{"compound": "BiBa₂KO₅", "space_group": "#71", "method": "LAK", "theoretical lowest direct band-gap energy E_dir [eV]": 1.911}
{"compound": "Ni₄ReY", "space_group": "#216", "method": "r2SCAN", "magnetic moment per atom [μB per atom]": 0.7}
{"compound": "Fe₇Ti₂", "space_group": "#69", "method": "PBEsol", "ΔEf [eV/atom]": -0.2}
{"compound": "PtPdRb₂O₄", "space_group": "#38", "system": "(100)-plane biaxial strain: +1.2%", "method": "PBEsol", "electronic DOS in a window of about ±0.2 eV centered on the Fermi energy [states/eV per atom]": 0.787, "E_strained − E_unstrained [meV atom⁻¹]": 0.705, "average in-plane stress (tensile positive) [GPa]": 0.659}
{"compound": "TcAg₂FCl₅", "space_group": "#107", "system": "cell parameters taken from K₂TcFCl₅", "method": "TASK", "theoretical band gap Eg [eV]": 0.0}
{"compound": "FeMnY₃Sb₃O₁₄", "space_group": "#166", "method": "PBEsol", "ΔEf [eV/atom]": -2.2}
{"compound": "Al₁₂NiCo", "space_group": "#2", "method": "PBEsol", "electronic DOS in a window of about ±0.4 eV centered on the Fermi energy [states/eV per atom]": 0.411}
{"compound": "barium indate (Ba₂In₂O₅)", "space_group": "#46", "system": "(001)-plane biaxial strain: -0.5%", "experiment": "Ba2In2O5 (Ima2): optical gap 2.94 eV (at an unstated temperature, by diffuse reflectance spectroscopy, on a polycrystal)", "method": "HSE06", "theoretical lowest direct band-gap energy E_dir [eV]": 2.226}